Computed values

formula & symmetry & functional & remark & formation energy [eV/atom] & measured \\
\hline
CuPt-ordered In2PAs & R3m & GGA-PBEsol & - & -0.19 & - \\
Au8WSSe6 & P3m1 & rVV10 & - & 0.33 & - \\
Li2CaSiO4 & I-42m & SevenNet-0 (machine-learned potential) & - & -2.71 & - \\
TiTaC & R3m & MACE-MPA-0 (machine-learned potential) & - & -0.62 & - \\
CuGaI4 & P2/m & PET-OMAD-S+D3(BJ) (machine-learned potential) & - & -0.59 & - \\
rock-salt GaN & Fm-3m & GGA-PBE & - & 0.02 & GaN (P63mc): formation enthalpy -160 kJ/mol (298 K, thermochemical tables) \\
Hf3Te4 & R-3m & PBE+D3(BJ) & - & -0.53 & - \\
PbGeTe2 & R3m & LDA & - & -0.21 & - \\
MoBiBr & P-6m2 & LDA & - & 0.13 & - \\
NiMn2Zn & P4/mmm & MACE-MPA-0 (machine-learned potential) & - & -0.02 & - \\
Dy2Mn17C3 & R-3m & GGA-PBE & - & -0.10 & - \\
Ba2LaTaO6 & R-3 & GGA-PBE & doubtful: it includes the strain energy of another functional's geometry & -3.18 & - \\